Computed values

We ran r2SCAN0 on AlBr₃ (aluminium bromide) in #14 and found that its formation enthalpy is -1.33 eV per atom. When it is measured, the formation enthalpy is -516 kJ/mol (298 K).

When scheelite-type barium tungstate in #88 is calculated with PBE, under hydrostatic pressure, the bulk elastic modulus is 55 GPa. In experiments on BaWO4 (I41/a), the bulk modulus is 57 GPa (scheelite, powder x-ray diffraction under pressure).

When tetragonal zinc phosphide is calculated with optB88-vdW, the formation enthalpy is -0.21 eV per atom. As measured, Zn3P2 (P42/nmc) has a formation enthalpy of -38 kcal/mol (298 K).

We ran RPBE on cubic rubidium hexabromotellurate and found that its a-axis length is 11.634 Å. Experimentally, Rb2TeBr6 (Fm-3m) has a = 10.774 Å (synchrotron powder X-ray diffraction).

When NdAlGe in I41md is calculated with r2SCAN meta-GGA, the longitudinal wave velocity vl is 5.14 km/s, the transverse sound velocity vt is 3.10 km/s and the Debye temperature TD is 361 K.

When β-NaFeO2-type zinc germanium nitride is calculated with SCAN, the theoretical smallest direct band-gap energy Eg,dir is 2.14 eV. In the lab, it shows a band gap of 3.4 eV (photoluminescence).

When BaCuSeF in #129 is calculated with r2SCAN+rVV10, the atomisation energy per atom is 4.76 eV per atom.

When Mn₂Mo₃O₈ in #186 is calculated with B3LYP, the theoretical band gap Eg is 2.87 eV.

When rock-salt NaCl is calculated with r2SCAN-L, the zone-centre transverse optical phonon frequency is 177 cm-1. As measured, NaCl (Fm-3m) has a zone-centre TO phonon of 165 cm⁻¹ (table mostly at 300 K).

When Na₂Ti₂Sb₂O in #139 is calculated with optB88-vdW, the net magnetic moment μ is 0.06 μB per atom.

We ran HSE06+D3 on In6S7 in P21/m and found that its a-axis length is 9.004 Å, its b-axis length is 3.850 Å, its unit-cell edge length c is 16.915 Å and its beta is 101.48 degrees. In experiments on it, a = 9.088 Å (on the paper's own axes).

We ran rev-vdW-DF2 on Mn₂SiO₄ (manganese(II) orthosilicate) in #62 and found that its a-axis length is 10.517 Å, its b-axis length is 6.255 Å and its unit-cell edge length c is 4.910 Å. When it is measured, a = 10.601 Å (polycrystal, X-ray diffraction, on the paper's own axes).